Task: estimate the DFT-PBEsol result for YTlTeS in C2/m.
Answer: volume 28.4 Å³/atom

Task: estimate the LDA+U result for tetragonal EuMnCoP2 in I-4m2.
Answer: net moment 1.40 μB/atom

Task: estimate the r2SCAN+rVV10 result for trigonal LaMnNbO6 in P312.
Answer: energy of formation -2.98 eV/atom

Q: What does DFT (LDA) give for trigonal ScAgS2 in P-3m1?
A: The energy of formation is -1.35 eV/atom.

Q: What does DFT (r2SCAN) give for KLaF4 in P4/mmm?
A: The calculated smallest direct gap is 7.282 eV.

Q: What does PET-OMat-S (machine-learned potential) give for tetragonal In3Ga2AlP6 in P-4m2?
A: The volume is 23.5 Å³/atom.

Q: What does LC-ωPBE give for rhombohedral Al6BP7 in R3m (remark: doubtful: the result may have an error that comes from the set-up or the analysis)?
A: The calculated band gap is 10.82 eV.

Q: What does DFT-PBEsol give for tetragonal CaMgGa2Al in I-4m2?
A: The calculated band gap is 0.00 eV.

Task: estimate the DFT-PBEsol result for orthorhombic ordered LaTa0.5Nb1.5Au2 in C222 (in the unit cell of La2TaNb3Ir4).
Answer: density of states within about 0.2 eV of the Fermi level 1.381 states/eV per atom

Task: estimate the DFT (LDA) result for orthorhombic W2IrNi in Pmm2.
Answer: density of states within about 0.2 eV of the Fermi level 0.652 states/eV per atom and mean Fermi velocity 4.306 10⁵ m/s

Task: estimate the DFT-PBEsol result for tetragonal Rh3Sn in I4/mmm.
Answer: lowest optical phonon at the zone centre (negative if imaginary) 130.5 cm⁻¹

Experiment gives unstrained NaCdPO4 (Pna21) a volume of 12.71 Å³/atom (diffraction).
Q: What does DFT (r2SCAN) give for tetragonal NaCdPO4 (sodium cadmium phosphate) in I-4 ((100) plane strained biaxially by -3%)?
A: The volume is 14.9 Å³/atom.

Q: What does hybrid DFT (HSE06) give for A15 V3Sn ((001) plane strained biaxially by -0.5%) (remark: without LO-TO splitting)?
A: The top optical phonon is 273 cm-1.

Q: What does DFT (LDA) give for orthorhombic AuInPd2 in Pmm2?
A: The energy of formation is -0.31 eV/atom.

Q: What does DFT (r2SCAN) give for triclinic BaBO3 in P1 (at p = 1.5 GPa) (remark: doubtful: two programs disagree under PBEsol)?
A: The volume is 14.9 Å³/atom.

Task: estimate the rSCAN result for TiNb2Cr in P4/mmm.
Answer: density of states within about 0.2 eV of the Fermi level 1.365 states/eV per atom and mean Fermi velocity 3.541 10⁵ m/s

Task: estimate the DFT-PBEsol result for hexagonal MoAl in P6_3/mmc.
Answer: density of states within about 0.2 eV of the Fermi level 0.655 states/eV per atom, mean Fermi velocity 5.877 10⁵ m/s, Drude plasma energy (mean over directions) 6.550 eV, Drude plasma energy (in the basal plane) 6.431 eV, Drude plasma energy (along c) 6.781 eV and resistivity times mean free path, ρλ (mean over directions) 7.209 10⁻¹⁶ Ω m²

Task: estimate the LDA+SOC result for Li2TlPO4 in I-42m (-1.5% uniaxial strain along [100]).
Answer: lowest optical phonon at the zone centre (negative if imaginary) 59.59 cm⁻¹

Task: estimate the DFT (r2SCAN) result for ZrSc in Pmma (1 + 1 superlattice).
Answer: density 4.745 g/cm³, mean distance to the nearest neighbour 3.174 Å, lattice constant a 5.117 Å, lattice constant b 3.256 Å, lattice constant c 5.720 Å and mean distance from Zr to its 12 nearest neighbours 3.233 Å

Task: estimate the hybrid DFT (HSE06) result for L10 VRh.
Answer: lowest optical phonon at the zone centre (negative if imaginary) 182.7 cm⁻¹

Q: What does hybrid DFT (HSE06) give for orthorhombic HfMoGe in Pnma ((100) plane strained biaxially by +4.5%)?
A: The density of states within about 0.4 eV of the Fermi level is 0.346 states/eV per atom, the energy relative to the unstrained cell is 62.73 meV/atom and the mean in-plane stress, positive in tension is 12.28 GPa.

Task: estimate the DFT-PBEsol result for trigonal BaLuPd2Ga2 in P-3m1.
Answer: resistivity times mean free path, ρλ (along c) 24.16 10⁻¹⁶ Ω m², Poisson's ratio (Hill average) 0.369, longitudinal speed of sound in a polycrystal 3.327 km/s, transverse speed of sound in a polycrystal 1.515 km/s and elastic Debye temperature 181.0 K

Task: estimate the DFT (LDA) result for rhombohedral ordered Mg0.5Cd0.5O in R3m.
Answer: calculated band gap 0.74 eV

Q: What does DFT (r2SCAN) give for orthorhombic Nb4TiN5 in Amm2?
A: The electron-phonon coupling constant λ is 0.250 and the electrons' mean free path at 300 K is 6.418 nm.

Q: What does SevenNet-0 (machine-learned potential) give for orthorhombic Ba2SrO3 in Immm?
A: The bulk modulus is 68 GPa.

Q: What does r2SCAN+D4 give for orthorhombic MgSiN2 in Pna21?
A: The volume is 10.5 Å³/atom.

Q: What does rVV10 give for tetragonal PbCl4 (plumbic chloride) in I-42m (at p = 4.5 GPa)?
A: The calculated smallest direct gap is 0.713 eV.

Task: estimate the DFT (r2SCAN) result for rhombohedral Mg3N2 (magnesium nitride) in R-3c.
Answer: volume 12.0 Å³/atom

Task: estimate the DFT (r2SCAN) result for tetragonal ZrVSb in I4/mmm.
Answer: lowest optical phonon at the zone centre (negative if imaginary) 93.97 cm⁻¹

Task: estimate the hybrid DFT (HSE06) result for monoclinic K3Tl2InI6 in Cm.
Answer: volume 45.5 Å³/atom

Task: estimate the DFT (LDA) result for cubic Pd3Hf in Pm-3m (remark: doubtful: the average over energy may be far from the value at the Fermi level itself, and can even change the other way).
Answer: density of states within about 0.4 eV of the Fermi level 0.490 states/eV per atom

Task: estimate the DFT-PBEsol result for orthorhombic ordered MgSnS0.5Se1.5 in Pmm2.
Answer: volume 23.0 Å³/atom